First-principles data

Calculations on ordered Cd0.75Zn0.25Se [Pm, No. 6] (+1.6% strain applied along the [100] axis) with DFT (PBEsol) yield a directional harmonic mean hole mass ⟨1/mh*⟩⁻¹ of 0.179 m₀, an E(ε) − E(0) of 1.314 meV per atom and a uniaxial stress σ (positive in tension) of 1.094 GPa.

Calculations on LaCuSTe [P21/c] (+1.5% biaxial strain in the (010) plane, other dimensions held) with DFT (r2SCAN) yield a CBM effective mass of 0.40 m₀.

Calculations on ScI3O9 [P63, No. 173] with SevenNet-0 (machine-learned potential) yield an enthalpy of formation of -1.0 eV atom⁻¹.

Calculations on ordered W0.75Mo0.25O3 [Pmm2, No. 25] (+2.4% strain applied along the [010] axis) with HSE06@PBE yield a calculated energy band gap of 1.9 eV.

Calculations on Cr3NbO7 [P-1, No. 2] with PBE+U yield an enthalpy of formation of -2.3 eV atom⁻¹.

With PET-MAD-S 1.6 (machine-learned potential), we obtain for CdZnSe2 [P63mc] a lowest zone-centre optic mode frequency (negative when imaginary) of 30.04 cm-1.

As measured, KCl (Fm-3m) has an electron mass of 0.922 m_e (polaron mass, cyclotron resonance). Calculations on rock-salt KCl [Fm-3m, No. 225] with SCAN yield a CBM effective mass of 0.45 m₀.

With DFT (PBEsol), we obtain for TaAs2 [C2/m] (+1.6% biaxial strain in the (010) plane, other dimensions held) a lowest zone-centre optic mode frequency (negative when imaginary) of 121.1 cm-1.

In experiments on unstrained TiO2 (P42/mnm), the volume is 10.41 Å³/atom (diffraction). Calculations on TiO2 [Fd-3m, No. 227] (-2.25% (110) biaxial strain) with GFN1-xTB (tight binding) yield a mean atomic volume of 21 Å3/atom.

Calculations on AlB6N6As [Fmm2, No. 42] with PBE+D3(BJ) yield a mean atomic volume of 11 Å3/atom.

With DFT (r2SCAN), we obtain for Al3NAs2 [I-4m2] a C33 of 127.3 GPa, a C44 of 65.54 GPa, a νH of 0.266, an estimated Vickers hardness (empirical correlation) of 8.433 GPa, a longitudinal sound velocity vl (polycrystalline) of 6.767 km s⁻¹ and a transverse sound velocity vt of the polycrystalline aggregate of 3.821 km s⁻¹.

With DFT (PBE), we obtain for HfTaAlC [P-3m1, No. 164] (+1.2% strain applied along the [0001] axis) a mean atomic volume of 16 Å3/atom.